{"formula": "Al1 As4 B2 Ga1", "sg": "Pm", "xc": "PET-OMat-S (machine-learned potential)", "atomic volume [A^3/atom]": 18.7}
{"formula": "As1 In4 N3", "sg": "P3m1", "case": "-2.4% uniaxial strain along [0001]", "xc": "PET-OMat-S (machine-learned potential)", "atomic volume [A^3/atom]": 18.7}
{"formula": "In1 La2 N1", "sg": "P6₃/mmc", "xc": "LDA", "remark": "doubtful: it includes the strain energy of another functional's geometry", "formation energy [eV/atom]": -0.95}
{"formula": "Mo1 S4 Sn1", "sg": "I4̄", "xc": "mBEEF", "formation energy [eV/atom]": -0.36}
{"formula": "Ge2 Si1", "sg": "Cm", "xc": "PBEsol", "atomic volume [A^3/atom]": 21.8}
{"formula": "Au1 Ba2 Pt1", "sg": "Amm2", "xc": "HSE12s", "frequency of the lowest Γ-point optical mode (negative values denote imaginary frequencies) [1/cm]": 48.30}
{"formula": "Ti6GaAs2", "sg": "P-62m", "xc": "PET-OMat-S (machine-learned potential)", "frequency of the lowest Γ-point optical mode (negative values denote imaginary frequencies) [1/cm]": 99.51}
{"formula": "Mo1 Nb1 V1", "sg": "P3m1", "xc": "PBEsol", "bulk modulus B [GPa]": 214, "expt.": "Mo1 Nb1 V1 (alloy, Im-3m): bulk modulus 223.1 GPa (from elastic constants measured by in-situ neutron diffraction)"}